HISS gives monoclinic Zr4HfAlN6 (#12) (biaxially strained by -0.5% in the (001) plane) a cell volume per atom of 13 A^3/atom.
GAM gives tetragonal MgPd5Al2 (#139) an E_form of -0.7 eV/atom.
DFT-LDA gives U2Ni3Al (P63/mmc) (+0.8% uniaxial strain along [11-20]) a magnetic moment per atom of 0.2 μB per atom.
HISS+SOC gives Zr3TiC2Ge2 (P3m1) a calculated VBM–CBM gap of 0.0 eV.
HSE06 hybrid DFT predicts that rhombohedral GaCoF6 (#148) (constrained to the CrCoF6 lattice) has a magnetic moment per atom of 0.5 μB per atom.
r²SCAN+D3(BJ) gives orthorhombic CI3F (#62) a cell volume per atom of 32 A^3/atom.
HSE06 hybrid DFT gives trigonal HfZrS3Te (#156) (remark: doubtful: it includes the strain energy of another functional's geometry) an E_form of -1.5 eV/atom.
BEEF-vdW predicts that tetragonal ordered In0.75Ga0.25As (#139) has an average DOS within approximately ±0.2 eV of the Fermi level of 0.568 states/eV per atom.
SCAN predicts that tetragonal AgCuSn (#139) has an average DOS within approximately ±0.2 eV of the Fermi level of 0.306 states/eV per atom.
r2SCAN meta-GGA gives tetragonal RbKH2I4 (#79) an E_form of -1.0 eV/atom.
r2SCAN meta-GGA gives CaAu5Si2 (Immm) (-0.5% uniaxial strain along [010]) an average DOS within approximately ±0.2 eV of the Fermi level of 0.293 states/eV per atom, a total energy per atom referenced to zero strain of 0.209 meV/atom and a uniaxial tensile stress (negative in compression) of -0.766 GPa.
DFT (PBEsol) predicts that rhombohedral CuSiPS (#160) (constrained to the CuSiAsS lattice) has a median optical transition energy of 3.822 eV.
DFT (PBEsol) gives B2 HfRu (+1.5% [111] uniaxial strain) a cell volume per atom of 17 A^3/atom. As measured, unstrained HfRu (Pm-3m) has a volume of 16.77 Å³/atom (diffraction).
PBEsol+DMFT predicts that cubic TaCoGe (#216) has a calculated VBM–CBM gap of 1.1 eV.
EAM (force field) predicts that rhombohedral Ti2Ni3Cu3 (#155) has a cell volume per atom of 13 A^3/atom.
DD-r²SCANH predicts that monoclinic CuNbO3 (#12) (+3% [100] uniaxial strain) has a calculated minimum direct band gap of 2.601 eV. In experiments on unstrained CuNbO3 (C2/m), the smallest direct gap is 2.09 eV (powder, diffuse reflectance).
DFT-LDA predicts that cubic RhPtAl2 (#225) (constrained to the RhNiAl2 lattice) has a calculated VBM–CBM gap of 0.0 eV.
DFT (PBEsol) predicts that monoclinic CsAlTe2 (#15) has an E_form of -0.8 eV/atom.
PET-OMAD-S (machine-learned potential) predicts that rhombohedral Hg5SSeTe3 (#160) has a bulk modulus B of 44 GPa.
DFT (PBEsol) predicts that hexagonal Al4SiC4 ((0001)-plane biaxial strain: -3%, cell clamped out of plane) has a calculated minimum direct band gap of 1.681 eV. Experimentally, unstrained Al4SiC4 (hexagonal wurtzite-type Al4SiC4, P63mc) has a smallest direct gap of 3.2 eV (phase modulated spectroscopic ellipsometry).
r²SCAN+SOC predicts that trigonal V5Mo4 (#164) has a cell volume per atom of 14 A^3/atom.
r2SCAN meta-GGA gives trigonal CsGeBiBr6 (#149) a calculated minimum direct band gap of 3.105 eV.
HSE06+D3 gives monoclinic ordered Al0.5Ga0.5Te (#8) a calculated minimum direct band gap of 1.839 eV and a reciprocal of the direction-averaged inverse hole effective mass of 0.332 mₑ.
DFT (PBEsol) gives hexagonal SrCaNI (#186) a vt (polycrystal) of 2.583 km/s and a θD from elastic constants of 295.7 K.
DFT (PBEsol) gives Cs3CrO8 (I-42m) an E_form of -1.3 eV/atom.
r2SCAN meta-GGA predicts that hexagonal In3AuAl3Ge2 (#189) (biaxially strained by -2.4% in the (10-10) plane) has an average DOS within approximately ±0.2 eV of the Fermi level of 0.316 states/eV per atom and an average in-plane stress (tensile positive) of -1.993 GPa.
HSE12s predicts that tetragonal bismuth oxytelluride (#139) (+1.5% [100]/[001] shear strain) has a calculated minimum direct band gap of 1.697 eV.
r2SCAN meta-GGA predicts that rhombohedral Y3C2 (#166) (P = 5 GPa) has an average DOS within approximately ±0.2 eV of the Fermi level of 0.321 states/eV per atom.
PET-OMat-S (machine-learned potential) gives tetragonal NiAl4 (#87) an E_form of -0.2 eV/atom.
r²SCAN+D4 predicts that orthorhombic CuInSbSe4 (#74) (constrained to the CuInSbS4 lattice) has an average DOS within approximately ±0.4 eV of the Fermi level of 0.230 states/eV per atom.
PBE0 gives monoclinic NaGaCl3Br (#8) (-2.4% [010] uniaxial strain) a calculated VBM–CBM gap of 6.1 eV.
PET-MAD-S 1.6 (machine-learned potential) predicts that monoclinic Cu4Zn2SiGeSe6Te2 (#6) has a cell volume per atom of 23 A^3/atom.